{"compound": "monoclinic CaGeP2O8", "space_group": "C2/m", "method": "SevenNet-0 (machine-learned potential)", "volume [Å³ per atom]": 12, "experiment": "CaGeP2O8 (C2/c): volume = 11.48 Å³/atom (293 K, diffraction)"}
{"compound": "orthorhombic Mo2Nb", "space_group": "Cmmm", "system": "on the lattice of WMo2", "method": "mBEEF", "calculated band gap [eV]": 0.0}
{"compound": "trigonal WHfS2Te2", "space_group": "P3m1", "method": "HISS+SOC", "calculated band gap [eV]": 0.0}
{"compound": "tetragonal GaK2H5", "space_group": "P4/mmm", "method": "HISS", "lowest optical phonon at the zone centre (negative if imaginary) [cm⁻¹]": -131.1}